First-principles data

SrCd2As2 (P-3m1), (0001) surface, 7.3 Å film / revTPSS / theoretical direct band gap 0.455 eV
triclinic ordered Ga₀.₂Al₀.₈As₀.₂Sb₀.₈ (P1), (010) facet, film thickness 4.3 Å / PBE / theoretical direct band gap 1.480 eV
chalcostibite copper antimony disulfide (Pnma), (100) facet, film thickness 15.0 Å / r²SCAN / theoretical direct band gap 0.675 eV [experimental value: bulk CuSbS2 (Pnma): smallest direct gap 1.6 eV (300 K, optical absorption)]
alpha-potassium bifluoride (I4/mcm), (100) facet, film thickness 8.4 Å / PBEsol / theoretical direct band gap 6.836 eV
6H-lead iodide (P3m1), atomically thin sheet, number of layers: 1 / HSE06@PBE / theoretical direct band gap 3.589 eV [experimental value: PbI2 (R-3m): band gap 2.98 eV (film, 1 layer, scanning tunnelling spectroscopy)]
β-silicon nitride (P6₃/m), (0001) facet, film thickness 7.3 Å / PBE0@PBE / theoretical direct band gap 4.014 eV [experimental value: bulk Si3N4 (γ, spinel, Fd-3m): band gap 5.05 eV]
rhombohedral ordered In₀.₄Ga₀.₄Al₀.₂P (R3m), (112̄0) facet, film thickness 6.0 Å / r²SCAN / theoretical direct band gap 0.966 eV
Cd2SeTe (P3m1), (11-20) surface, 6.7 Å film / HSE06@PBE / theoretical direct band gap 2.375 eV